hexagonal NbSe2 in P63/mmc, hexagonal was studied in r²SCAN, from the optical spectrum, where its Drude plasma frequency equals 3.20 eV. When NbSe2 (P63/mmc) is measured, the plasma energy is 2.71 eV (in the basal plane, conductivity sum rule to 8).
Nd2CuO4-type La2PdO4 was studied in r²SCAN, from the optical spectrum, where its Drude plasma frequency equals 2.06 eV.
orthorhombic Rb3CuAu3 in Cmcm, orthorhombic was studied in r²SCAN, from the optical spectrum, where its Drude plasma frequency equals 3.36 eV.
Within r²SCAN, from the optical spectrum, Sr8Ni7H24 in I4/mmm is found to have a Drude plasma frequency of 3.35 eV.